We ran PBEsol on Al$_4$P$_3$As (R3m) and found that its frequency of the lowest Γ-point optical mode (negative values denote imaginary frequencies) is 67.38 1/cm, its average high-frequency dielectric constant is 8.579, its orientationally averaged refractive index in the long-wavelength limit is 2.929 and its signed birefringence (n$_ε$ − n$_ω$) is 0.001.
When FeIr$_3$ (I4/mmm) is calculated with SevenNet-l3i5 (machine-learned potential), the Voigt–Reuss–Hill shear modulus is 113.9 GPa, the Hill-averaged Young's modulus is 304.2 GPa, the C11 is 394.5 GPa, the C12 is 312.7 GPa, the C13 is 233.7 GPa and the C33 is 432.7 GPa.
When KAu$_3$S$_2$ (R$\bar{3}$m) is calculated with HSE06 (remark: doubtful: it includes the strain energy of another functional's geometry), the E$_f$ is -0.1 eV atom⁻¹.
When FeRhF$_5$ (C2/c) is calculated with PBE+U, the V/N is 14 Å³ per atom.
When NaLi$_2$LaBi$_2$ (P$\bar{3}$m1) is calculated with PET-OMAD-S (machine-learned potential), the frequency of the lowest Γ-point optical mode (negative values denote imaginary frequencies) is 59.78 1/cm.
When Au$_4$GeSb$_3$ (Pm$\bar{3}$m) is calculated with PET-OMAD-S (machine-learned potential), the C11 is 170.3 GPa, the C12 is 46.53 GPa and the C44 is -0.71 GPa.
When LiFeBr2I2 (C2) (-1.5% biaxial strain in the (001) plane) is calculated with vdW-DF2, the hole effective mass (harmonic mean over directions) is 2.111 m_0 and the highest spin magnetic moment among all atomic sites is 3.532 μB.
When CaMgSn$_2$P$_4$ (I$\bar{4}$) is calculated with PBEsol, the calculated E$_g$ is 1.1 eV.
We ran PET-OMat-S (machine-learned potential) on Au$_2$GeTe$_3$ (Imm2) and found that its Voigt–Reuss–Hill shear modulus is 12.12 GPa, its Hill-averaged Young's modulus is 33.47 GPa, its isotropic Poisson ratio (VRH) is 0.381, its longitudinal sound velocity v$_l$ (polycrystalline) is 2.896 km/s, its transverse wave speed c$_T$ in a polycrystalline solid is 1.272 km/s and its elastic Debye temperature θ$_D$ is 135.5 K.
We ran SevenNet-0 (machine-learned potential) on Fe$_2$B (diiron boride) (I4/mcm) and found that its V/N is 9 Å³ per atom. When it is measured, the volume is 9.24 Å³/atom (diffraction).
When Mo2CoB2 (Immm) is calculated with mBEEF, the near-Fermi-level density of states (DOS, window half-width ≈ 0.2 eV) is 0.531 states/eV per atom.
We ran SevenNet-0+D3(BJ) (machine-learned potential) on ZnGa$_2$S$_4$ (zinc thiogallate) (P$\bar{3}$m1) (at p = 4 GPa) and found that its V/N is 18 Å³ per atom.
We ran WC on MgTiH$_6$ (R$\bar{3}$) (remark: without LO-TO splitting) and found that its top zone-centre optical mode is 1666 1/cm.
When LaPdAl (C2/m) is calculated with HSE06, the E$_f$ is -0.9 eV atom⁻¹.
We ran HSE06 on Na$_2$Ag$_2$GeSn (P$\bar{6}$m2) and found that its V/N is 21 Å³ per atom.
We ran mBEEF on Ir$_8$Li$_3$MgGe$_4$ (I4/mmm) and found that its calculated E$_g$ is 0.0 eV.
When Ru$_4$Rh$_3$Co (Pm) (+0.8% isotropic strain within the (001) plane) is calculated with MACE-MPA-0 (machine-learned potential), the V/N is 14 Å³ per atom.
We ran MACE-MPA-0 (machine-learned potential) on CsGeO (I4/mmm) (remark: doubtful: it relaxed to a cell whose proportions differ from the given one's by over 8%) and found that its V/N is 35 Å³ per atom.
When Fe$_4$IrCuGe$_2$ (P$\bar{4}$m2) is calculated with OFR2, the near-Fermi-level density of states (DOS, window half-width ≈ 0.2 eV) is 0.618 states/eV per atom, the degree of spin polarisation around E$_F$ is -40.92 % and the highest spin magnetic moment among all atomic sites is 2.478 μB.
When Np (neptunium) (P4/nmm) is calculated with r2SCAN, the lattice constant a is 4.570 Å, the c-axis lattice parameter is 3.475 Å, the mass per unit volume is 21.69 g/cm^3, the average nearest-neighbor distance is 2.523 Å, the shortest Np nearest-neighbour distance is 2.523 Å and the distance from neptunium to the furthest atom in its first coordination sphere is 2.523 Å. In experiments on it, a = 4.9, c = 3.39 Å (β (Ad), form stable at 278-540 C) and the density is 19.36 g/cm³ (β, high-temperature phase).
We ran r2SCAN on IrCo4 (C2/m) (remark: doubtful: it includes the strain energy of another functional's geometry) and found that its E$_f$ is 0.0 eV atom⁻¹.
We ran WC on Zr$_3$PdNiCuAl$_3$ (P$\bar{6}$) (+0.75% isotropic strain within the (11$\bar{2}$0) plane) and found that its near-Fermi-level density of states (DOS, window half-width ≈ 0.2 eV) is 0.627 states/eV per atom.
We ran PBEsol on UPdSb2 (P4/nmm) (+3% biaxial strain in the (001) plane, other dimensions held) and found that its net magnetic moment μ is 0.0 Bohr magnetons per atom.
We ran HSE06 on NaCa$_4$Ta$_3$O$_{12}$ (Im$\bar{3}$m) and found that its V/N is 13 Å³ per atom.